First-principles data

hcp cobalt; EAM (force field); atomic volume: 11.1 Å³ per atom [measured: volume = 11.08 Å³/atom (diffraction)]
Ga2GeSe in I-42d, no. 122; GGA-PBEsol; frequency of the lowest Γ-point optical mode (negative values denote imaginary frequencies): 62.29 cm^-1
NaRuF6 in R-3, no. 148, biaxially strained by -1% in the (0001) plane; PET-OMat-S (machine-learned potential) (remark: doubtful: it relaxed to a cell whose proportions differ from the given one's by over 8%; without LO-TO splitting); highest-frequency Γ mode without LO–TO splitting: 632 cm^-1
NdRuSi3 in I4mm, no. 107; GGA-PBEsol; frequency of the lowest Γ-point optical mode (negative values denote imaginary frequencies): 128.7 cm^-1
InAl3P3As in Amm2; r²SCAN; frequency of the lowest Γ-point optical mode (negative values denote imaginary frequencies): 62.91 cm^-1; average lattice thermal conductivity at 300 K: 31.74 W m-1 K-1; κ_l,avg (300 K, no isotope scattering): 31.80 W m-1 K-1
AlIn2Se2P2 in C2/m, no. 12; r²SCAN; atomic volume: 22.1 Å³ per atom
RhPtNi2Ge2 in P4mm, no. 99; r²SCAN; average DOS within approximately ±0.2 eV of the Fermi level: 0.417 states/eV per atom; polarization-averaged intraband plasma energy: 3.667 eV; in-plane Drude plasma frequency: 3.718 eV; c-axis Drude plasma frequency: 3.564 eV; ρ_0λ averaged over transport directions: 16.30 10⁻¹⁶ Ω m²; ρλ perpendicular to the c-axis: 16.52 10⁻¹⁶ Ω m²
Mg2MnRuAl2 in Cmmm; PBEsol+SOC; average DOS within approximately ±0.4 eV of the Fermi level: 0.606 states/eV per atom; maximum local spin moment: 2.699 Bohr magnetons; magnitude of the largest atomic orbital magnetic moment: 0.028 Bohr magnetons